{"formula": "In2Ga2SSe3", "sg": "P3m1", "xc": "HSEsol", "calculated E_g^dir [eV]": 1.289}
{"formula": "AsGe2BiSe5", "sg": "P3m1", "case": "on the lattice of SbGe2BiSe5", "xc": "HSEsol", "remark": "doubtful: the step to a band edge, which was taken from another method's bands, may not hold here", "calculated E_g^dir [eV]": 0.319}
{"formula": "anatase titanium(IV) oxide", "sg": "I41/amd", "xc": "r2SCAN0", "calculated E_g^dir [eV]": 5.066, "expt.": "smallest direct gap = 3.5 eV (anatase)"}
{"formula": "rock-salt zinc monoxide", "sg": "Fm-3m", "case": "+3% biaxial strain in the (001) plane", "xc": "GLLB-SC", "calculated E_g^dir [eV]": 2.721, "expt.": "unstrained ZnO (P63mc): band gap = 3.25 eV"}
{"formula": "TeMoO6", "sg": "P4mm", "case": "on the lattice of WMoO6", "xc": "DFT-HSE06", "calculated E_g^dir [eV]": 2.050}
{"formula": "Hf2SnSiO8", "sg": "I-4m2", "xc": "DFT-PBEsol", "calculated E_g^dir [eV]": 3.469}
{"formula": "SrCaGaTaO6", "sg": "I-4", "case": "+2.4% biaxial strain in the (001) plane", "xc": "PBE0@PBE", "calculated E_g^dir [eV]": 6.769}
{"formula": "Ge2SnTiO6", "sg": "Fm-3m", "case": "at 3 GPa", "xc": "DFT-HSE06", "calculated E_g^dir [eV]": 3.191}
{"formula": "PbZnSeTe", "sg": "R3m", "xc": "DFT-PBEsol", "calculated E_g^dir [eV]": 1.081}
{"formula": "Cd3HgS3Se", "sg": "Pm", "case": "+3% uniaxial strain along [001], other dimensions held", "xc": "B3PW91", "calculated E_g^dir [eV]": 1.495}
{"formula": "tetragonal perovskite lead(II) titanate", "case": "+0.8% biaxial strain in the (110) plane", "xc": "PBE+U", "calculated E_g^dir [eV]": 2.905}
{"formula": "Al2CS", "sg": "R3m", "case": "-1% uniaxial strain along [1-100]", "xc": "DFT-PBE", "calculated E_g^dir [eV]": 1.767}
{"formula": "CdBiO2Cl", "case": "2D form", "xc": "HSE06@PBE", "calculated E_g^dir [eV]": 4.418}
{"formula": "SrAl2HfO6", "sg": "R32", "case": "at 8 GPa", "xc": "HSE06@PBE", "calculated E_g^dir [eV]": 5.779}
{"formula": "BaCaF2Br2", "sg": "R3m", "xc": "PBEsol0", "calculated E_g^dir [eV]": 6.652}
{"formula": "K2ClBr", "sg": "R-3m", "xc": "DFT-r2SCAN", "calculated E_g^dir [eV]": 5.215}
{"formula": "Sc2AlN3", "sg": "I4/mmm", "case": "+1% uniaxial strain along [110]", "xc": "DFT-PBE", "calculated E_g^dir [eV]": 0.433}
{"formula": "rhombohedral barium metatitanate", "xc": "DFT-PBEsol", "calculated E_g^dir [eV]": 3.023, "expt.": "BaTiO3 (P4mm): smallest direct gap = 3.05 eV (298 K, optical absorption)"}
{"formula": "HAlO2", "sg": "Pmmn", "xc": "revPBE", "calculated E_g^dir [eV]": 5.250}
{"formula": "HfSiO4 (hafnium(IV) silicate)", "sg": "P2", "case": "+4.5% shear strain between [001] and [010]", "xc": "HSE06@PBE", "calculated E_g^dir [eV]": 6.470}
{"formula": "SiGe3", "sg": "P-4m2", "case": "-3% biaxial strain in the (001) plane, other dimensions held", "xc": "DFT-HSE06", "calculated E_g^dir [eV]": 1.260}
{"formula": "GaN (gallium mononitride)", "xc": "DFT-r2SCAN", "calculated E_g^dir [eV]": 2.304, "expt.": "band gap = 3.5 eV (wurtzite, 300 K)"}
{"formula": "Pb2ZrSnO6", "sg": "P4mm", "xc": "HSE06@PBE", "calculated E_g^dir [eV]": 3.918}
{"formula": "LuTlPI", "sg": "R3m", "case": "-1.2% biaxial strain in the (0001) plane", "xc": "HSE06@PBE", "calculated E_g^dir [eV]": 3.063}
{"formula": "In7AlP2As6", "sg": "Pm", "case": "at 4 GPa", "xc": "HSE03", "calculated E_g^dir [eV]": 0.894}
{"formula": "TiSn3S4Se4", "sg": "C2/m", "case": "+1% biaxial strain in the (010) plane", "xc": "DFT-r2SCAN", "calculated E_g^dir [eV]": 0.348}
{"formula": "AgNbO3 (silver metaniobate)", "sg": "P4/mbm", "xc": "HSE06@PBE", "calculated E_g^dir [eV]": 2.998, "expt.": "AgNbO3 (Pbcm): band gap = 2.8 eV (polycrystal, UV-vis absorption)"}
{"formula": "spinel sodium wolframate", "xc": "DFT-PBE", "calculated E_g^dir [eV]": 4.977}
{"formula": "ZnSiN2 (zinc silicon nitride)", "sg": "P3m1", "case": "+0.75% biaxial strain in the (0001) plane", "xc": "GLLB-SC", "calculated E_g^dir [eV]": 1.714}
{"formula": "double perovskite Cs2AgInF6", "sg": "Fm-3m", "xc": "HSE06@PBE", "calculated E_g^dir [eV]": 3.981}
{"formula": "TiGeO4", "sg": "P-421m", "case": "-0.75% biaxial strain in the (001) plane", "xc": "PBE0", "calculated E_g^dir [eV]": 3.949}
{"formula": "ordered GeSe0.375Te0.625", "sg": "Cm", "case": "-1.5% biaxial strain in the (001) plane", "xc": "HSE06@PBE", "calculated E_g^dir [eV]": 0.721}